Computed values

We ran PBEsol on Pr2O2S (P-3m1) (+0.5% biaxial strain in the (11-20) plane) and found that its lattice constant a is 3.895 Å, its lattice constant c is 6.713 Å, its density is 6.538 g/cm³, its mean distance to the nearest neighbour is 2.442 Å, its shortest distance from Pr to its first shell of neighbours is 2.323 Å and its longest distance from Pr to its first shell of neighbours is 2.357 Å. In the lab, unstrained Pr2O2S (P-3m1) shows a = 3.973 Å (powder XRD). In the lab, unstrained Pr2O2S (hexagonal, P-3m1) shows a density of 6.16 g/cm³. When tetragonal SnSr₂O₄ (P4₂/ncm) (+0.5% strain applied along the [001] axis) is calculated with HSE06, the lattice constant a is 5.773 Å, the lattice constant c is 12.53 Å, the density is 5.693 g/cm³, the mean distance to the nearest neighbour is 2.159 Å, the shortest distance from Sn to its first shell of neighbours is 2.041 Å and the longest distance from Sn to its first shell of neighbours is 2.067 Å. When tetragonal AlCd₄Hf₅ (P4/mmm) (+1.5% biaxial strain parallel to (001)) is calculated with r²SCAN, the lattice constant a is 3.076 Å, the lattice constant c is 21.65 Å, the density is 11.10 g/cm³, the mean distance to the nearest neighbour is 3.032 Å, the shortest distance from Al to its first shell of neighbours is 2.928 Å and the longest distance from Al to its first shell of neighbours is 3.076 Å. We ran r²SCAN on MgCoNi3O8 (R-3m) (-1.5% biaxial strain in the (11-20) plane) and found that its lattice constant a is 5.518 Å, its lattice constant c is 14.31 Å, its density is 5.058 g/cm³, its mean distance to the nearest neighbour is 1.884 Å, its shortest distance from Mg to its first shell of neighbours is 2.083 Å and its longest distance from Mg to its first shell of neighbours is 2.108 Å. When trigonal MoNbSe₄ (P3̄m1) is calculated with r2SCAN+D3(BJ), the lattice constant a is 3.379 Å, the lattice constant c is 25.80 Å, the density is 6.568 g/cm³, the mean distance to the nearest neighbour is 2.561 Å, the shortest distance from Mo to its first shell of neighbours is 2.542 Å and the longest distance from Mo to its first shell of neighbours is 2.543 Å. When Mg5Zr3 (I4/mmm) is calculated with r²SCAN, the lattice constant a is 4.343 Å, the lattice constant c is 18.78 Å, the density is 3.705 g/cm³, the mean distance to the nearest neighbour is 3.076 Å, the shortest distance from Zr to its first shell of neighbours is 3.071 Å and the longest distance from Zr to its first shell of neighbours is 3.358 Å. When orthorhombic MnBAsO (Pmc2₁) (pressure: 6 GPa) is calculated with PBEsol, the lattice constant a is 2.828 Å, the lattice constant b is 8.047 Å, the lattice constant c is 4.269 Å, the density is 5.356 g/cm³, the mean distance to the nearest neighbour is 1.830 Å and the shortest distance from B to its first shell of neighbours is 1.373 Å. When orthorhombic Sn₂Cu₂AuNi₃ (Amm2) (+3% strain applied along the [001] axis) is calculated with r²SCAN, the lattice constant a is 4.247 Å, the lattice constant b is 5.573 Å, the lattice constant c is 9.647 Å, the density is 10.73 g/cm³, the mean distance to the nearest neighbour is 2.591 Å and the shortest distance from Cu to its first shell of neighbours is 2.494 Å.